Formula & Space group & Method & Remark & Result & experimental value \\
\hline
FeCr5S8 & P2/m & r2SCAN & - & calculated energy gap 0.0 eV & - \\
La2AlO3N & I4mm & G0W0@r2SCAN & - & calculated smallest vertical QP gap minus fundamental QP gap (G₀W₀ without e–h interaction) 0.00 eV & - \\
CoOF & Pmmn & r2SCAN+U+rVV10 & - & formation energy from the elements -1.5 eV atom⁻¹ & - \\
NaCr2O3 & P-3m1 & r2SCAN & - & maximum local magnetic moment 2.71 μ_B; saturation magnetization 0.00 T; energy gain of the FM state over the most stable alternative spin configuration -84 meV per magnetic atom & - \\
NaCrO2(SO4) & Ama2 & r2SCAN+U & - & cell volume per atom 14 Å3/atom & - \\
orthorhombic zinc tin nitride & Pna2_1 & r2SCAN & - & clamped-ion permittivity ε_∞ computed with the r2SCAN functional 7.52 & - \\
LuCmO3 & R3c & r2SCAN & - & D_calc 10.67 g/cm^3; decomposition energy (negative if stable) 36 meV/atom; energy of cohesion 6.97 eV atom⁻¹ & - \\
Ti2AsTe2 & P-3m1 & r2SCAN+rVV10 & - & cell volume per atom 23 Å3/atom & - \\
AlTeBr & P21/c & G0W0 with spin-orbit coupling & - & calculated energy gap 4.3 eV & - \\
Pr2Lu4O9 & C2/m & PBE & 4f moments left out & magnetic moment 0.0 μB/atom & - \\
VP2O7 & Fdd2 & r2SCAN+U & - & formation energy from the elements -2.4 eV atom⁻¹ & - \\
LiEuAlF6 & P2_1/c & r2SCAN & - & D_calc 4.46 g/cm^3; decomposition energy (negative if stable) 7 meV/atom; energy of cohesion 5.20 eV atom⁻¹ & - \\
K2Ni2F9 & P1 & r2SCAN+U & the magnetic order is undecided & maximum local magnetic moment 0.88 μ_B; saturation magnetization 0.06 T; energy gain of the FM state over the most stable alternative spin configuration 1 meV per magnetic atom & - \\
(001) HfMoB2 surface & Amm2 & r2SCAN & - & surface energy γ 3.2 J m⁻² & - \\
gallium tantalate (GaTaO4) & Pc & r2SCAN & - & clamped-ion permittivity ε_∞ computed with the r2SCAN functional 4.90 & - \\
CsCu3O2 & P-3m1 & r2SCAN+rVV10 & - & cell volume per atom 20 Å3/atom & volume = 21.65 Å³/atom (diffraction) \\